First-principles data

According to r2SCAN+SOC, Sc4SbS2 (#11) has a D(E) averaged from about 0.4 eV below to about 0.4 eV above EF of 0.547 states/eV per atom.
At the GGA-PBEsol level, neutral V(Zr) in ZrTaSi (#129) (24-atom cell) shows a D(E) averaged from about 0.4 eV below to about 0.4 eV above EF of 0.597 states/eV per atom.
At the r2SCAN+rVV10 level, Cd substituting for Pd in Be12Pd (I4/mmm) (1 in 4) shows a D(E) averaged from about 0.4 eV below to about 0.4 eV above EF of 0.194 states/eV per atom.
According to HSE12s, Y substituting for La in LaCu2Zn4 (I4/mmm) (1 in 4) has a D(E) averaged from about 0.4 eV below to about 0.4 eV above EF of 0.283 states/eV per atom.
At the HISS level, neutral C(i) in Pd5AuCu2 (#139) (32-atom cell) shows a D(E) averaged from about 0.4 eV below to about 0.4 eV above EF of 0.434 states/eV per atom.
At the r²SCAN level, Hf(Ti) in anti-rutile Ti2N (12.5% Hf) shows a D(E) averaged from about 0.4 eV below to about 0.4 eV above EF of 0.461 states/eV per atom.
According to HSE, RuRh2Co2 (#156) has a D(E) averaged from about 0.4 eV below to about 0.4 eV above EF of 0.570 states/eV per atom, a degree of spin polarisation around EF of -9.86 % and a maximum atom-resolved spin moment of 2.320 μB.
According to GGA-PBEsol, O(N) (next to 3 V and 3 Zr) in Zr2Ti2VN5 (#160) (1 in 20) has a D(E) averaged from about 0.4 eV below to about 0.4 eV above EF of 0.430 states/eV per atom.
At the mBEEF level, neutral V(Ta) in HfTaFe4 (#216) (24-atom cell) shows a D(E) averaged from about 0.4 eV below to about 0.4 eV above EF of 0.668 states/eV per atom, a degree of spin polarisation around EF of -16.75 % and a maximum atom-resolved spin moment of 2.394 μB.
At the DFT-LDA level, D019 WIr3 (P63/mmc) shows a D(E) averaged from about 0.4 eV below to about 0.4 eV above EF of 0.563 states/eV per atom.
According to HSEsol, Pt substituting for Hf in Hf2Si (I4/mcm) (1 in 16) has a D(E) averaged from about 0.4 eV below to about 0.4 eV above EF of 0.409 states/eV per atom.
According to HSE, Si(Sb) (next to 4 Ga) in Ga3Al2P3Sb2 (#160) (1 in 8) has a D(E) averaged from about 0.4 eV below to about 0.4 eV above EF of 0.065 states/eV per atom.
According to r²SCAN, rock-salt VN has a D(E) averaged from about 0.4 eV below to about 0.4 eV above EF of 0.855 states/eV per atom, a Voigt–Reuss–Hill shear modulus of 177.5 GPa, a modulus of elasticity (Hill average) of 453.1 GPa, a c11 of 663.2 GPa, a c12 of 174.8 GPa and a c44 of 143.1 GPa. In experiments on VN (Fm-3m), the shear modulus is 142 GPa (NaCl type) and the Young's modulus is 357 GPa (NaCl type). In experiments on VN (Fm-3m), the C12 is 135 GPa (film, line-focus acoustic microscopy) and the C44 is 133 GPa (film, line-focus acoustic microscopy). In experiments on VN (cubic, Fm-3m), the C11 is 530 GPa (epitaxial single-crystal film on MgO(001), 1.2 um thick, SAW velocity directional variation).
According to GGA-PBEsol, neutral Fe(Al) in Fe6Al2B (#189) (27-atom cell) has a D(E) averaged from about 0.4 eV below to about 0.4 eV above EF of 0.801 states/eV per atom, a degree of spin polarisation around EF of -28.54 %, a total spin moment per cell of 38.78 μB and a maximum atom-resolved spin moment of 2.267 μB.
According to r2SCAN+SOC, SrAg2GaSn (#107) has a D(E) averaged from about 0.4 eV below to about 0.4 eV above EF of 0.406 states/eV per atom.
At the r2SCAN+SOC level, neutral V(Ag) in Au5AgGa (#123) (28-atom cell) shows a D(E) averaged from about 0.4 eV below to about 0.4 eV above EF of 0.310 states/eV per atom.
According to vdW-DF-cx, Bi substituting for S in Sn3Ge2S2Se8 (P-3m1) (1 in 6) has a D(E) averaged from about 0.4 eV below to about 0.4 eV above EF of 0.423 states/eV per atom.
According to DFT-LDA, Ge(S) in 1T-NbS2 (1 in 18) has a D(E) averaged from about 0.4 eV below to about 0.4 eV above EF of 0.527 states/eV per atom.
According to r2SCAN-L, vanadium substituting for Ni (8-fold site) in Ni5Si3 (#193) (1 in 20) has a D(E) averaged from about 0.4 eV below to about 0.4 eV above EF of 0.394 states/eV per atom.
At the GGA-PBEsol level, LaAg3Zn2 (#194) shows a D(E) averaged from about 0.4 eV below to about 0.4 eV above EF of 0.468 states/eV per atom.
According to r²SCAN, Ti2GaC (R3m) has a D(E) averaged from about 0.4 eV below to about 0.4 eV above EF of 0.373 states/eV per atom.
At the r2SCAN+rVV10 level, a neutral O vacancy (site 1 of 2) in 6H-BaFeO3 (P63/mmc) (30-atom cell) shows a D(E) averaged from about 0.4 eV below to about 0.4 eV above EF of 0.214 states/eV per atom, a degree of spin polarisation around EF of -71.55 %, a total spin moment per cell of 22 μB and a maximum atom-resolved spin moment of 3.733 μB.
At the GGA-PBEsol level, W(Mo) in NbMoCo6 (#25) (1 in 4) shows a D(E) averaged from about 0.4 eV below to about 0.4 eV above EF of 1.119 states/eV per atom, a degree of spin polarisation around EF of -10.43 %, a total spin moment per cell of 9.893 μB and a maximum atom-resolved spin moment of 0.649 μB.
At the HSE level, Pd(Cu) (8-fold site) in Sr5Cu3 (#69) (1 in 12) shows a D(E) averaged from about 0.4 eV below to about 0.4 eV above EF of 0.572 states/eV per atom.
At the HSE12s level, PdAu3Cu2Sn8 (#6) shows a D(E) averaged from about 0.4 eV below to about 0.4 eV above EF of 0.323 states/eV per atom.
According to HSE, Nb5Si3 (Fmmm) has a D(E) averaged from about 0.4 eV below to about 0.4 eV above EF of 0.313 states/eV per atom.
According to r²SCAN, Zn substituting for Ag (next to 4 Ag and 8 Al) in Ag3Al5 (P-4m2) (1 in 12) (remark: doubtful) has a D(E) averaged from about 0.4 eV below to about 0.4 eV above EF of 0.350 states/eV per atom.
At the r²SCAN level, neutral Pd(Ni) in Pd9Ni2Te (#123) (24-atom cell) (remark: doubtful: the run may have ended in a false, metastable or unconverged electronic or spin state) shows a D(E) averaged from about 0.4 eV below to about 0.4 eV above EF of 1.046 states/eV per atom, a degree of spin polarisation around EF of -35.69 %, a total spin moment per cell of 6.708 μB and a maximum atom-resolved spin moment of 1.088 μB.
According to DFT-LDA, MoCr7 (#166) has a D(E) averaged from about 0.4 eV below to about 0.4 eV above EF of 0.854 states/eV per atom.
At the rev-vdW-DF2 level, Ag(Rh) in RhCu2 (#164) (1 in 9) shows a D(E) averaged from about 0.4 eV below to about 0.4 eV above EF of 0.706 states/eV per atom.
At the vdW-DF3-opt2 level, Hf(Ta) (3-fold site) in Ta3InB2 (#194) (1 in 18) shows a D(E) averaged from about 0.4 eV below to about 0.4 eV above EF of 0.299 states/eV per atom.
At the rVV10 level, P(Se) (site 1 of 4) in TaMoS2Se2 (#156) (1 in 12) shows a D(E) averaged from about 0.4 eV below to about 0.4 eV above EF of 0.497 states/eV per atom.